* HfTiO4 in P-421m, +1.2% biaxial strain in the (001) plane: DFT (r2SCAN) calculated min. direct gap 2.908 eV
* ReNbB₄ in P6̄m2: DFT (LDA) a 2.995 Å, c-axis length 14.04 Å, ρ 9.812 g/cm^3, average nearest-neighbor distance ⟨d_NN⟩ 1.918 Å
* NiZn₂O₃ in P3̄m1: rigid-ion Morse (force field) volume per atom 9.1 Å³ per atom
* ScInO₃ in P3m1, (112̄0) biaxial strain, ε = +1.2%: GLLB-SC (remark: doubtful) reciprocal of the direction-averaged inverse hole effective mass 1.488 m_0
* Os (osmium) in P6₃/mmc, pressure: 7.5 GPa: DFT (PBEsol) volumetric change -1.617 %
* stage-1 LiC₆, (0001) biaxial strain, ε = -3%: PET-OMAD-S (machine-learned potential) (remark: without LO-TO splitting) ω_max(Γ) 1591 cm-1; vs measured: unstrained LiC6 (P6/mmm): highest zone-centre phonon = 1595 cm⁻¹ (Raman)
* ordered Hf₀.₅Zr₀.₅Se₂, nanosheet: DFT (PBE) E_vac − E_VBM 5.47 eV
* AlRuLa₂O₆ in P4/mmm: MACE-MPA-0 (machine-learned potential) G_Hill 66.18 GPa, VRH Young's modulus 179.4 GPa, elastic stiffness constant C11 329.1 GPa, elastic stiffness constant C12 162.0 GPa, elastic stiffness constant C13 138.2 GPa, elastic stiffness constant C33 331.9 GPa
* RuPtNi2Ge4 in Pm, +1.5% biaxial strain in the (010) plane, other dimensions held: DFT (LDA) (remark: doubtful) energy relative to the unstrained structure 7.546 meV atom⁻¹
* Na2TaNbO6 in R3, +2% biaxial strain in the (0001) plane: CHGNet 0.3.0 (machine-learned potential) energy relative to the unstrained structure 5.528 meV atom⁻¹, average of the two in-plane principal stresses (tension taken as positive) 3.481 GPa
* Cs2PbSnBr6 in Fm-3m, +1.6% uniaxial strain along [001], other dimensions held: HSE06@PBE calculated E_g 1.50 eV
* PtTe in R3̄m: DFT (LDA) DOS near E_F (about ±0.2 eV) 0.492 states/eV per atom, mean Fermi velocity ⟨v_F⟩ 7.863 10⁵ m/s